DFT (PBE) predicts that the (110) surface of Mg3Zn2O5 (space group I4/mmm) (8.6 Å film) has a calculated bandgap of 2.1 eV.

DFT (PBE) predicts that a film, in (001) orientation, of ScSb (ca. 12 Å thick, outermost scandium exchanged for aluminum) has a calculated bandgap of 0.0 eV.

DFT (PBE) predicts that GaAl3PSb3 (space group Amm2) has a calculated bandgap of 0.2 eV.

hybrid DFT (HSE06) gives the (010) brookite TiO2 surface (space group Pbca) (d_slab = 13.9 Å) a calculated bandgap of 3.7 eV. Experiment gives bulk TiO2 (brookite, Pbca) a band gap of 3.12 eV.

DFT (PBE) gives the (100) Si2CGe surface (space group Pmn2_1) (d_slab = 5.0 Å) a calculated bandgap of 0.0 eV.

DFT-LDA predicts that the (11-20) Ga2AlN3 surface (space group P3m1) (d_slab = 6.3 Å) has a calculated bandgap of 1.9 eV. Measurements on Ga2AlN3 (alloy, P63mc) find a band gap of 4.09 eV (film, photoluminescence peak).

rSCAN predicts that a 2D slab of NbS2 has a calculated bandgap of 0.0 eV.

DFT-LDA predicts that the (11-20) Ga4AlAs5 surface (space group Cm) (d_slab = 4.0 Å) has a calculated bandgap of 1.7 eV. In experiments on Al0.2Ga0.8As (alloy, F-43m), the band gap is 1.76 eV (film, low temperature, -400 mV bias, photocurrent onset).

DFT (PBE) predicts that the (010) Ta4WTiC6 surface (space group C2/m) (d_slab = 14.1 Å) has a calculated bandgap of 0.0 eV.

DFT (PBEsol) gives the (110) rock salt TiC surface (space group Fm-3m) (d_slab = 7.6 Å) a calculated bandgap of 0.0 eV.

PBE0@PBE gives the (110) SiCO4 surface (space group C222_1) (d_slab = 13.3 Å) a calculated bandgap of 6.0 eV.

DFT (r2SCAN) gives zinc blende SiSn a calculated bandgap of 0.8 eV.

HSEsol gives the (110) sphalerite ZnTe surface (d_slab = 10.9 Å) a calculated bandgap of 2.4 eV. Experiment gives bulk ZnTe (cubic, F-43m) a band gap of 2.26 eV (300 K).

r2SCAN+D3(BJ) gives the (100) surface of MgZnO2 (space group Pmn21) (9.8 Å film) a calculated bandgap of 2.6 eV. In experiments on Mg0.5Zn0.5O (alloy), the band gap is 4.5 eV (film).

HSE03 predicts that the (11-20) Be3CdS3Se surface (space group R3m) (d_slab = 7.2 Å) has a calculated bandgap of 3.1 eV.

DFT (r2SCAN) gives the (100) surface of WPtPd (space group Imm2) (4.1 Å film) a calculated bandgap of 0.0 eV.

rev-vdW-DF2 predicts that Ga6As5N (space group P31m) has a calculated bandgap of 0.0 eV.

DFT-LDA predicts that the (100) WNb surface (space group Cmmm) (d_slab = 8.0 Å) has a calculated bandgap of 0.0 eV.

DFT (PBE) predicts that the (010) marcasite-type RuSb2 surface (d_slab = 6.7 Å) has a calculated bandgap of 0.0 eV. Measurements on bulk RuSb2 (Pnnm) find a band gap of 0.3 eV (powder, 300 K, thermal activation of conductivity).

DFT (PBEsol) predicts that NaLi7HfO6 (space group P1) has a calculated bandgap of 4.8 eV.

GW (G0W0@PBE) gives Al3P2As (space group Cm) a calculated bandgap of 2.5 eV.

DFT (PBEsol) predicts that the (010) surface of La2HgPbSi2 (space group Imm2) (4.6 Å film) has a calculated bandgap of 0.0 eV.

DFT (r2SCAN) gives cubic antiperovskite Sr3PbO a calculated bandgap of 0.0 eV.

DFT (r2SCAN) gives the (10-10) hexagonal Laves phase ZrAl2 surface (d_slab = 13.7 Å) a calculated bandgap of 0.0 eV. Measurements on bulk ZrAl2 (P63/mmc) find a band gap of 0 eV (a metal, no gap).